formula	space group	system	method	remark	result	observed
InGa5P3Sb3	#8	-	DFT (LDA)	-	volume 24 Å³/atom	-
AgCuPdSn	#216	-	WC	-	density of states within about 0.2 eV of the Fermi level 0.322 states/eV per atom; mean Fermi velocity 10.31 10⁵ m/s	-
hcp technetium	#194	-	MACE-MPA-0 (machine-learned potential)	-	shear modulus (Hill average) 87.19 GPa; Young's modulus (Hill average) 237.9 GPa; energy relative to the fcc structure -84.30 meV/atom; Poisson's ratio (Hill average) 0.364; longitudinal speed of sound in a polycrystal 6.071 km/s; transverse speed of sound in a polycrystal 2.805 km/s	shear modulus 123 GPa (hcp, polycrystal, 298 K), Young's modulus 322 GPa (hcp, polycrystal, 298 K), Poisson's ratio 0.309 (hcp, polycrystal, 298 K), longitudinal speed of sound 6220 m/s (hcp, polycrystal, 298 K), transverse speed of sound 3270 m/s, or 3.27 km/s (hcp, polycrystal, 298 K)
Li2H2OS	Pm	-	HSE06@PBE	-	calculated band gap 4.2 eV	-
NaMn2Si3O9	#2	-	DFT-r2SCAN	-	net moment 0.6 μB/atom	-
Al2PSb	#160	-	DFT-PBE	-	volume 25 Å³/atom	-
La2Ti2O5S	P4/mmm	-	MACE-MPA-0 (machine-learned potential)	-	lowest optical phonon at the zone centre (negative if imaginary) -116.0 cm⁻¹	-
SnSiS2Te2	#6	-	PBE+D3(BJ)	doubtful	volume 24 Å³/atom	-
KLaTi2O6	#38	-	DFT-PBE	-	mean electron mass 1.00 m_e	-
CdCoF4	#65	FM spin arrangement	HSE03	-	calculated band gap 3.2 eV	-
Ca2TiNbO6	#123	-	DFT-PBE	-	lattice constant a 3.958 Å; lattice constant c 7.922 Å; density 4.240 g/cm³; mean distance to the nearest neighbour 2.110 Å	-
MgCoAu	Amm2	at 5 GPa	SevenNet-0 (machine-learned potential)	doubtful: it relaxed to a cell whose proportions differ from the given one's by over 8%	volume 15 Å³/atom	-
Li6SbBi	#166	+1% biaxial strain in (0001), no Poisson relaxation	SCAN	-	hole mass (harmonic mean over directions) 0.222 m_e; mean in-plane stress, positive in tension 0.864 GPa	-
In2GaPAs2	#44	-	DFT-PBEsol	-	lattice constant a 4.134 Å; lattice constant b 4.153 Å; lattice constant c 17.71 Å; density 5.244 g/cm³; mean distance to the nearest neighbour 2.514 Å	-
AgAl	#187	biaxially strained by +0.8% in the (0001) plane	PET-OMat-S (machine-learned potential)	-	volume 17 Å³/atom	unstrained AgAl (R-3m): volume 17.18 Å³/atom (diffraction)
AgCrS2 (silver chromium disulfide)	#160	FM spin arrangement	DFT-PBE	doubtful: it includes the strain energy of another functional's geometry	energy of formation -0.6 eV/atom	-
Li2OsFeN6	#148	4 GPa	optB86b-vdW	-	net moment 0.0 μB/atom	-
InGaO3	#146	R3 ordered phase, 88% dissimilar pairs	SevenNet-l3i5+D3(BJ) (machine-learned potential)	-	energy relative to the R-3 order 18.64 meV/atom	-
PbSnAs2	P-6m2	-	DFT (LDA)	doubtful	density of states within about 0.2 eV of the Fermi level 0.252 states/eV per atom	-
NaAsF4	#65	-	DFT-PBEsol	-	density 3.351 g/cm³; mean distance to the nearest neighbour 2.073 Å; lattice constant a 6.990 Å; lattice constant b 7.374 Å; lattice constant c 3.344 Å; mean distance from the Na site to its 6 nearest neighbours 2.295 Å	-
HfZr2Ti2N5	#160	+2.4% biaxial strain in (0001), no Poisson relaxation	DFT-r2SCAN	-	density of states within about 0.2 eV of the Fermi level 0.368 states/eV per atom; energy relative to the unstrained cell 23.43 meV/atom; mean in-plane stress, positive in tension 13.43 GPa	-
hexagonal close-packed osmium	-	biaxially strained by +2.25% in the (0001) plane	DFT-r2SCAN	-	volume 14 Å³/atom	unstrained Os (P63/mmc): volume 13.98 Å³/atom (diffraction)
Mo2IrCu	#25	8 GPa	DFT-PBE	-	density of states at the Fermi level 0.671 states/eV per atom; mean Fermi velocity 4.080 10⁵ m/s	-
LaLuCO	R3m	-	MACE-MPA-0 (machine-learned potential)	-	energy of formation -1.7 eV/atom	-
HfSnSi2O8	#6	-	MACE-MPA-0 (machine-learned potential)	-	volume 10 Å³/atom	-
CoC2N2S2	-	sheet, +3% uniaxial strain in its plane, at right angles to a shortest lattice vector	DFT-PBEsol	-	work function 4.9 eV	-
CaCdZn	#46	biaxially strained by -1.5% in the (001) plane	PET-OMAD-S (machine-learned potential)	-	volume 22 Å³/atom	-
LiCuHBr	#160	-	DFT-r2SCAN	-	calculated band gap 2.7 eV	-
MgCdHg2Te4	#25	+0.75% [001] uniaxial strain	DFT-PBE	-	energy relative to the unstrained cell 0.130 meV/atom; uniaxial stress, positive in tension 0.164 GPa	-
In7GaP4As4	#25	biaxially strained by +1.6% in the (001) plane	DFT-PBE	-	energy relative to the unstrained cell 3.037 meV/atom; mean in-plane stress, positive in tension 1.136 GPa	-
α-MnS	Fm-3m	+1.2% biaxial strain in the (001) plane	DFT-PBE	not the ground state	calculated band gap 0.0 eV	-
GaSbBr6	-	sheet, +3% biaxial strain in its plane	DFT-PBE	-	electron affinity 4.6 eV	-